Calculated properties

At the r²SCAN+rVV10 level, Bi₃SbSe₆ (space group R3m, rhombohedral) shows a formation energy per atom of -0.39 eV/atom. At the r2SCAN meta-GGA level, Cd₃Se₁₆VZn₁₂ (space group R3m, rhombohedral) shows a formation energy per atom of -0.80 eV/atom. According to r²SCANh, Al₈ClH₄₇Li₈Rb₁₆ (space group P1, triclinic) has a formation energy per atom of -0.40 eV/atom. According to r²SCAN+D4, Ag₄F₄₈PTa₇ (space group P1, triclinic) has a formation energy per atom of -3.00 eV/atom. At the r²SCAN+rVV10 level, Cd3BeSe4 (space group P-43m) shows a formation energy per atom of -0.74 eV/atom. At the r2SCAN meta-GGA level, B₄CoLu (space group Pbam, orthorhombic) shows a formation energy per atom of -0.63 eV/atom. According to r2SCAN meta-GGA, CaSiZn (space group P6̄m2, hexagonal) has a formation energy per atom of -0.49 eV/atom. At the r2SCAN meta-GGA level, Ni₄Ti₃ (space group R3̄, rhombohedral) shows a formation energy per atom of -0.40 eV/atom. At the r2SCAN meta-GGA level, pyrochlore iridate Ir₂Nd₂O₇ shows a formation energy per atom of -2.19 eV/atom. According to r2SCAN meta-GGA, NPd₂Zr₄ (space group Fd3̄m, cubic) (spin polarization neglected) has a formation energy per atom of -1.01 eV/atom. At the PBE0 level, FeO₃₂Y₁₅ (space group Cm, monoclinic) shows a formation energy per atom of -2.96 eV/atom. According to r2SCAN meta-GGA, SrGe7P10 (space group P1) has a formation energy per atom of -0.15 eV/atom. At the r2SCAN meta-GGA level, PdSn₂ (space group Pnnm, orthorhombic) shows a formation energy per atom of -0.30 eV/atom. Measurements on PdSn2 (I41/acd) find a formation enthalpy of -0.518 eV per atom (at 300 K, by direct drop calorimetry). At the r2SCAN meta-GGA level, Ba₆CeO₈ (space group Fm3̄m, cubic) shows a formation energy per atom of -2.97 eV/atom. At the r2SCAN meta-GGA level, HfO₃Sn (space group Pbam, orthorhombic) shows a formation energy per atom of -2.68 eV/atom. According to r2SCAN meta-GGA, Hf₄N (space group Pm3̄m, cubic) has a formation energy per atom of -0.76 eV/atom. At the r2SCAN meta-GGA level, Aurivillius-phase BaBi₂O₉Ta₂ (space group I4/mmm, tetragonal) shows a formation energy per atom of -2.56 eV/atom. According to r2SCAN meta-GGA, Cs3ReN3 (space group P21/c) has a formation energy per atom of -0.43 eV/atom. According to r2SCAN meta-GGA, Ge₂LuNi (space group Immm, orthorhombic) has a formation energy per atom of -0.66 eV/atom. At the HSE06 hybrid DFT level, N₂W (space group P6₄22, hexagonal) shows a formation energy per atom of -0.13 eV/atom. According to r2SCAN meta-GGA, FeRh₄ (space group I4/m, tetragonal) has a formation energy per atom of -0.07 eV/atom. At the r2SCAN meta-GGA level, AlNi₄ (space group I4/m, tetragonal) shows a formation energy per atom of -0.29 eV/atom. According to r2SCAN meta-GGA, Hf2Sb3Te (space group Pnnm) has a formation energy per atom of -0.49 eV/atom. At the r2SCAN meta-GGA level, Fe₃Ir₈ (space group C2/m, monoclinic) shows a formation energy per atom of -0.10 eV/atom. At the HSE06 hybrid DFT level, LiO₁₅Ta₆ (space group Pmc2₁, orthorhombic) shows a formation energy per atom of -2.81 eV/atom. According to r2SCAN meta-GGA, Bi₃Y₅ (space group Pnma, orthorhombic) has a formation energy per atom of -0.87 eV/atom. At the r2SCAN meta-GGA level, NTi₂Zn (space group R3̄m, rhombohedral) shows a formation energy per atom of -1.14 eV/atom. At the HSE06 hybrid DFT level, La₂OSe₂ (space group P2₁/c, monoclinic) shows a formation energy per atom of -2.78 eV/atom. According to r2SCAN meta-GGA, Ag₃AlIn₃ (space group R3̄, rhombohedral) has a formation energy per atom of 0.03 eV/atom. According to r2SCAN meta-GGA, Ga₂PSb (space group P4̄m2, tetragonal) has a formation energy per atom of -0.30 eV/atom. At the r2SCAN meta-GGA level, Co₂Pd (space group I4/mmm, tetragonal) shows a formation energy per atom of 0.05 eV/atom. At the SCAN level, Li3Sc(BO3)2 (space group P21/c) shows a formation energy per atom of -2.83 eV/atom.